Simulation summary

Crystal & Symmetry & Case & Theory & Remark & Result & measured \\
\hline
BiSI & Pnma & (010) surface, 6.2 Å film & PBE & - & ionization energy 5.6 eV & BiSI (Pnma): ionisation energy = 6.1 eV (approximate, BiOI contamination on sample surface) \\
PtCo5(001) slab & #10 & slab thickness = 12.2 Å & MEAM (force field) & - & surface energy 1.7 J/m2 & - \\
NiO & #166 & neutral O vacancy, 28-atom simulation cell & PBEsol & - & mean outward shift of the defect site's first shell of neighbours -0.124 Å; largest shift of a host atom 0.129 Å & - \\
VNbTiHfO8 & #8 & - & PBE & - & formation energy -2.9 eV/atom & - \\
ordered Cd0.25Zn0.75O & #38 & - & PBEsol & doubtful: the gap is so narrow that the bands may be inverted & hole mass (harmonic mean over directions) 0.189 m_e & - \\
NaLuSSe & #109 & neutral Na-on-Lu antisite, 32-atom simulation cell & PBE+D3 & doubtful: the moment doesn't fit the electron count, so bands are partly filled on this k-mesh & net spin moment of the cell 0.921 μB; largest spin moment on one atom 0.176 μB & - \\
ordered PbS0.5Se0.5(110) slab & #123 & slab thickness = 6.0 Å & PBEsol & - & surface energy 0.2 J/m2 & - \\
Cd2P3I(001) slab & #15 & slab thickness = 3.7 Å & PBEsol & - & ionization energy 4.9 eV & - \\
ordered CuBr0.75Cl0.25 & #215 & - & GFN1-xTB (tight binding) & - & hole mass (harmonic mean over directions) 2.126 m_e; shear modulus (Hill average) 11.75 GPa; Young's modulus (Hill average) 32.81 GPa; highest zone-centre vibration of the computed cell 236.2 cm⁻¹; energy of mixing from CuCl and CuBr in the F-43m structure -2.856 meV/atom; Poisson's ratio (Hill average) 0.397 & - \\
ordered Sb2Se1.5Te1.5 & #8 & free-standing 2D crystal, 2-layer & HSE06@PBE & - & calculated smallest direct gap 0.647 eV & - \\
SnZrSe4 & #10 & free-standing 2D crystal, 2-layer & LDA & - & cleavage energy 0.2 J/m2 & - \\
HP3-SiS2 & - & neutral S self-interstitial, 24-atom simulation cell & TPSS & - & calculated widest gap near the Fermi level 2.462 eV; calculated gap between filled and empty levels 2.462 eV & - \\
AlInO3 & #8 & - & PBE+D3(BJ) & - & mean electron effective mass 0.27 m_e & - \\
Sn3Si & I-42d & (110) surface, 8.4 Å film & LDA & - & density of states within about 0.2 eV of the Fermi level 0.426 states/eV per atom & - \\
IrMn3(10-10) slab & #194 & slab thickness = 4.5 Å & r²SCAN+rVV10 & doubtful & density of states within about 0.2 eV of the Fermi level 1.240 states/eV per atom & - \\
CuAgMg2As2(001) slab & #115 & slab thickness = 6.6 Å & vdW-DF2 & doubtful & density of states within about 0.2 eV of the Fermi level 0.075 states/eV per atom & - \\
Ga2TeSe & P-3m1 & sheet, 2 layers & HSE06 & - & ionization energy 5.8 eV & - \\
CuSrSb(11-20) slab & #194 & slab thickness = 4.5 Å & PBEsol & - & electron affinity 2.8 eV & - \\
MnCoB2 & Pmn21 & (100) surface, 9.1 Å film & PBE & - & mean distance to the nearest neighbour 1.940 Å; distance between the film's outermost nuclei 7.641 Å; shortest distance between two atoms 1.770 Å & - \\
Al3PAs2(11-20) slab & #156 & slab thickness = 4.0 Å & HSEsol & - & calculated band gap 2.8 eV & - \\
VZrSe4 & #7 & - & PBEsol & - & density of states within about 0.4 eV of the Fermi level 0.372 states/eV per atom; spin polarisation near the Fermi level 71.46 %; largest spin moment on one atom 1.131 μB & - \\
Ga4TeSeS2 & #6 & - & PBEsol & - & formation energy -0.4 eV/atom & - \\
AlMnGe & - & (100) thin film, approximately 8 Å thick & PBEsol & - & work function 4.6 eV & - \\
ordered Sn0.125Si0.875 & #6 & neutral Si vacancy (site 6 of 14), 32-atom simulation cell & r2SCAN & - & calculated gap between filled and empty levels 0.000 eV & - \\
L12 FeNi3 & #221 & - & MACE-MPA-0 (machine-learned potential) & - & volume 11 Å³/atom & volume = 11.14 Å³/atom (diffraction) \\
TiHf2CN2 & #156 & - & PBEsol & - & formation energy -1.7 eV/atom & - \\
HfPt2S6 & C2/m & - & PBE+D3(BJ) & - & calculated band gap 0.7 eV & - \\
GaNi2As(100) slab & #31 & slab thickness = 3.4 Å & PBE & - & density of states within about 0.2 eV of the Fermi level 0.790 states/eV per atom & - \\
ordered SnS0.25Se1.75 & #6 & - & PET-OMAD-S+D3(BJ) (machine-learned potential) & without LO-TO splitting & highest zone-center phonon frequency 276 cm-1 & - \\
Mg4AsBr5 & #189 & - & r2SCAN & - & hole mass (harmonic mean over directions) 1.779 m_e; shear modulus (Hill average) 10.07 GPa; Young's modulus (Hill average) 27.24 GPa; elastic constant C11 40.86 GPa; elastic constant C12 33.61 GPa; elastic constant C13 14.19 GPa & - \\
Ti2CN(010) slab & #12 & slab thickness = 7.5 Å & r2SCAN & - & work function 3.5 eV & - \\
ZnPbSeTe & #160 & neutral Se vacancy, 28-atom simulation cell & HSE06@PBE & - & calculated widest gap near the Fermi level 0.805 eV; calculated gap between filled and empty levels 0.580 eV & - \\